DFT results

With DFT-LDA, we obtain for AlBNP [P3m1] a calculated widest gap near the Fermi level of 0.485 eV and a calculated gap between filled and empty levels of 0.485 eV.

With DFT (PBEsol), we obtain for ordered Mg₀.₂₅Zn₀.₇₅O [Pm] a calculated widest gap near the Fermi level of 1.257 eV and a calculated gap between filled and empty levels of 1.257 eV. Measurements on Mg0.25Zn0.75O (alloy, P63mc) find a band gap of 3.83 eV (film, optical absorption).

With DFT (PBE), we obtain for a gallium substitutional on zinc in ZnBeO₂ [Pmn2₁] (under -2% of biaxial strain in the (001) plane (on the ordered crystal's own axes), 25% Ga) a calculated widest gap near the Fermi level of 1.905 eV and a calculated gap between filled and empty levels of 0.000 eV.

Calculations on a neutral hafnium-on-barium antisite (site 2 of 2) in Ti₂HfBa₃O₉ [Pmm2] (30-atom cell) with DFT (PBE) yield a calculated widest gap near the Fermi level of 2.749 eV and a calculated gap between filled and empty levels of 0.000 eV.

Calculations on an yttrium substitutional on lanthanum in hexagonal La₂O₃ [P-3m1] (1 in 12) with HSE06@PBE yield a calculated widest gap near the Fermi level of 5.633 eV and a calculated gap between filled and empty levels of 5.633 eV. As measured, undoped La2O3 (P-3m1) has a band gap of 5.4 eV.

With HSE06 hybrid DFT, we obtain for Nb₄Na₂O₁₁ [C2/m] a calculated widest gap near the Fermi level of 4.201 eV and a calculated gap between filled and empty levels of 4.201 eV. Measurements on Nb4Na2O11 (C2/c) find a band gap of 3.6 eV (powder).

With DFT (PBE), we obtain for Zn4SSeTe2 [P3m1] a calculated widest gap near the Fermi level of 0.367 eV and a calculated gap between filled and empty levels of 0.367 eV.

Calculations on stannite HgCu₂SiTe₄ [I-42m] with LDA+U yield a calculated widest gap near the Fermi level of 0.220 eV and a calculated gap between filled and empty levels of 0.220 eV.

Calculations on cubic TiBaO₃ [Pm-3m] with DFT-LDA yield a calculated widest gap near the Fermi level of 1.794 eV and a calculated gap between filled and empty levels of 1.794 eV. When it is measured, the band gap is 3.41 eV (thermal gap from high-temperature equilibrium conductivity (above 600 C), conductivity minimum vs PO2).

Calculations on 4H-ZnS [P6₃mc] with vdW-DF yield a calculated widest gap near the Fermi level of 2.142 eV and a calculated gap between filled and empty levels of 2.142 eV. Experimentally, it has a band gap of 3.85 eV (4H).

Calculations on GaP with HSE06+D3(BJ) yield a calculated widest gap near the Fermi level of 2.288 eV and a calculated gap between filled and empty levels of 2.288 eV. Measurements on GaP (F-43m) find a band gap of 2.24 eV (p-type).

Calculations on a nitrogen substitutional on oxygen (site 2 of 2) in LiO [P-62m] (1 in 18) with MS2 yield a calculated widest gap near the Fermi level of 1.551 eV and a calculated gap between filled and empty levels of 0.000 eV. Experimentally, undoped LiO (P63/mmc) has an optical gap of 3.0 eV (powder, 295 K, UV/Vis diffuse reflectance).

With PBE+D3(BJ), we obtain for a neutral Bi-on-Sb antisite in BiSbSeTe2 [R3m] (under +2.4% of biaxial strain in the (0001) plane, 35-atom cell) (remark: doubtful: the k-points may have missed a band edge, or a crossing of bands) a calculated widest gap near the Fermi level of 0.263 eV and a calculated gap between filled and empty levels of 0.263 eV.

With AM05, we obtain for InGaPAs [R3m] a calculated widest gap near the Fermi level of 0.234 eV and a calculated gap between filled and empty levels of 0.234 eV.

Calculations on ScPb2NbO6 [Amm2] with PBE0 yield a calculated widest gap near the Fermi level of 4.582 eV and a calculated gap between filled and empty levels of 4.582 eV. Measurements on ScPb2NbO6 (alloy, Pm-3m) find a band gap of 3.2 eV (optical absorption edge).

With PBE+D3(BJ), we obtain for a neutral missing titanium atom (site 2 of 2) in Ti₂N₂ClBr [R3m] (24-atom cell) a calculated widest gap near the Fermi level of 0.936 eV and a calculated gap between filled and empty levels of 0.000 eV.